Calculated properties

When LaNi2Ge2 (lanthanum nickel germanide) (I4/mmm, #139) is calculated with PET-OMAD-S (machine-learned potential), the volume per atom is 16.9 A^3/atom.
We ran DFT-PBEsol on indium (I4/mmm, #139) ((110)-plane biaxial strain: +1%) and found that its volume per atom is 25.5 A^3/atom. In experiments on unstrained In (I4/mmm), the volume is 26.02 Å³/atom (diffraction).
When B2AsSb (R3m, #160) ((11-20)-plane biaxial strain: +3%) is calculated with DFT-PBEsol, the volume per atom is 16.6 A^3/atom.
We ran DFT-PBEsol on AlB2-type TiB2 (P6/mmm) and found that its volume per atom is 8.4 A^3/atom. Measurements on it find a volume of 8.59 Å³/atom (diffraction).
When magnesium germanium nitride (P3m1, #156) ((0001)-plane biaxial strain: +1.6%) is calculated with DFT-PBEsol, the volume per atom is 12.3 A^3/atom.
When BaMg2P2 (barium magnesium phosphide) (P-3m1, #164) is calculated with DFT (r2SCAN), the volume per atom is 25.0 A^3/atom.
We ran DFT (r2SCAN) on B3 aluminum arsenide ((111)-plane biaxial strain: +0.8%) and found that its volume per atom is 23.1 A^3/atom. When unstrained AlAs (F-43m) is measured, the volume is 22.67 Å³/atom (diffraction).
We ran AM05 on CsCl-type ScAu and found that its volume per atom is 18.7 A^3/atom. Experimentally, it has a volume of 19.14 Å³/atom (diffraction).
We ran DFT-PBE on rock-salt CaS (Fm-3m) (-0.75% biaxial strain in the (001) plane) and found that its volume per atom is 23.2 A^3/atom. In the lab, unstrained CaS (Fm-3m) shows a volume of 23.03 Å³/atom (diffraction).
When rock-salt potassium iodide (4 GPa) is calculated with PET-OMAD-S (machine-learned potential), the volume per atom is 35.0 A^3/atom. In experiments on KI (Fm-3m) at ambient pressure, the volume is 44.09 Å³/atom (diffraction).
We ran PET-MAD-S 1.6 (machine-learned potential) on marcasite-type iron diselenide ((100)-plane biaxial strain: -2.4%) and found that its volume per atom is 16.0 A^3/atom. Measurements on unstrained FeSe2 (Pnnm) find a volume of 16.48 Å³/atom (50 K, diffraction).
We ran DFT-PBE on SnSi3 (tin silicide) (P-4m2, #115) and found that its volume per atom is 23.9 A^3/atom.
When Hf2N2S (P-3m1, #164) (12 GPa) is calculated with PET-OMAD-S (machine-learned potential), the volume per atom is 13.1 A^3/atom.
When zinc-blende aluminum antimonide is calculated with PET-OMat-S (machine-learned potential), the volume per atom is 30.2 A^3/atom. Experimentally, it has a volume of 28.86 Å³/atom (diffraction).
When CsKH2F4 (I422, #97) is calculated with DFT (r2SCAN), the volume per atom is 16.2 A^3/atom.
We ran PET-OMAD-S (machine-learned potential) on stishovite (silica) (-3.6% axial strain in the [110] direction) and found that its volume per atom is 7.6 A^3/atom. Experimentally, unstrained SiO2 (P42/mnm) has a volume of 7.75 Å³/atom (diffraction).
We ran DFT-PBE on scheelite-type zirconium silicate and found that its volume per atom is 10.1 A^3/atom. Experimentally, ZrSiO4 (I41/a) has a volume of 10.09 Å³/atom (diffraction).
When MgCd2S3 (magnesium cadmium sulfide) (I-4m2, #119) is calculated with DFT-PBEsol, the volume per atom is 24.0 A^3/atom.
We ran DFT-PBEsol on In3BN4 (R-3m, #166) and found that its volume per atom is 10.8 A^3/atom.
When 2H-aluminum nitride is calculated with DFT (LDA), the volume per atom is 10.2 A^3/atom. Measurements on it find a volume of 10.43 Å³/atom (diffraction).
We ran DFT-PBEsol on TiGe (titanium germanide) (P-3m1, #164) and found that its volume per atom is 16.9 A^3/atom.
We ran DFT-PBE on InAlP2 (indium aluminum phosphide) (P-4m2, #115) and found that its volume per atom is 23.4 A^3/atom.
When titanium aluminide (P-3m1, #164) (4/4 SL) is calculated with EAM (force field), the volume per atom is 17.6 A^3/atom.
We ran PET-OMAD-S (machine-learned potential) on Li3Au (Fm-3m) and found that its volume per atom is 15.0 A^3/atom. Experimentally, it has a volume of 15.64 Å³/atom (diffraction).
When intermetallic HfCu2In (Fm-3m, #225) is calculated with AM05, the volume per atom is 15.7 A^3/atom.
When TaNbMoC2 (tantalum niobium molybdenum carbide) (R3m, #160) is calculated with AM05, the volume per atom is 12.2 A^3/atom.
We ran CHGNet 0.3.0 (machine-learned potential) on hexagonal close-packed silver (+2% axial strain in the [1-100] direction) and found that its volume per atom is 18.1 A^3/atom. In the lab, unstrained Ag (P63/mmc) shows a volume of 17.81 Å³/atom (diffraction).
When AlB3P4 (P-43m) is calculated with DFT-PBE, the volume per atom is 14.0 A^3/atom.
When MgZnO2 (magnesium zinc oxide) (P4/mmm, #123) is calculated with DFT (LDA), the volume per atom is 9.4 A^3/atom.
When rutile-type ruthenium dioxide ((001)-plane biaxial strain: +1.5%) is calculated with DFT (r2SCAN), the volume per atom is 10.6 A^3/atom. Experimentally, unstrained RuO2 (P42/mnm) has a volume of 10.45 Å³/atom (diffraction).
We ran PW91 on sulvanite Cu3NbSe4 (P-43m) and found that its volume per atom is 23.1 A^3/atom.
When B2PSb (R3m, #160) ((0001)-plane biaxial strain: +3%) is calculated with rev-vdW-DF2, the volume per atom is 15.9 A^3/atom.